Task: estimate the MACE-MPA-0 (machine-learned potential) result for InV₃ (Pm3̄n) (remark: without LO-TO splitting).
Answer: maximum zone-center phonon frequency (no LO-TO splitting) 190 cm-1

Task: estimate the rVV10 result for C₄O₆ (P2₁/c) (at 4 GPa) (remark: without LO-TO splitting).
Answer: maximum zone-center phonon frequency (no LO-TO splitting) 1846 cm-1

Q: What does PET-OMAD-S (machine-learned potential) give for CdPb₄SSe₄ (I4̄m2) (remark: without LO-TO splitting)?
A: The maximum zone-center phonon frequency (no LO-TO splitting) is 224 cm-1.

Q: What does PBEsol give for BrCl₄IK₂Th (Cm) (remark: without LO-TO splitting)?
A: The maximum zone-center phonon frequency (no LO-TO splitting) is 290 cm-1.

Task: estimate the HSE06 result for BiRbSTe (R3m) (remark: without LO-TO splitting).
Answer: maximum zone-center phonon frequency (no LO-TO splitting) 208 cm-1

Q: What does HSE06+D3 give for alpha-Cl₆W (at 4 GPa) (remark: without LO-TO splitting)?
A: The maximum zone-center phonon frequency (no LO-TO splitting) is 438 cm-1.
In experiments on Cl6W (R-3) at ambient pressure, the highest zone-centre phonon is 409 cm⁻¹ (powder, 295 K, FT-Raman).

Q: What does r2SCAN give for AlAsB₃P₃ (Amm2) (at 3 GPa) (remark: without LO-TO splitting)?
A: The maximum zone-center phonon frequency (no LO-TO splitting) is 722 cm-1.

Task: estimate the rVV10 result for Ga3BiSeTe5 (Cm) (on the lattice of BiSb3SeTe5) (remark: without LO-TO splitting).
Answer: maximum zone-center phonon frequency (no LO-TO splitting) 200 cm-1

Q: What does r2SCAN give for C₂In₄SSe (I4̄) (remark: without LO-TO splitting)?
A: The maximum zone-center phonon frequency (no LO-TO splitting) is 619 cm-1.

Q: What does r2SCAN give for cubic BN (+2.4% uniaxial strain along [001]) (remark: without LO-TO splitting)?
A: The maximum zone-center phonon frequency (no LO-TO splitting) is 1028 cm-1.
Experiment gives unstrained BN (zinc blende, F-43m) a highest zone-centre phonon of 1055 cm⁻¹ (UV Raman).

Task: estimate the PBEsol result for TaNiCu4 (F-43m) (on the lattice of TaPtCu4) (remark: without LO-TO splitting).
Answer: maximum zone-center phonon frequency (no LO-TO splitting) 391 cm-1

Task: estimate the PET-OMat-S (machine-learned potential) result for Ba₂MnO₂P₂Zn₂ (I4/mmm) (remark: without LO-TO splitting).
Answer: maximum zone-center phonon frequency (no LO-TO splitting) 445 cm-1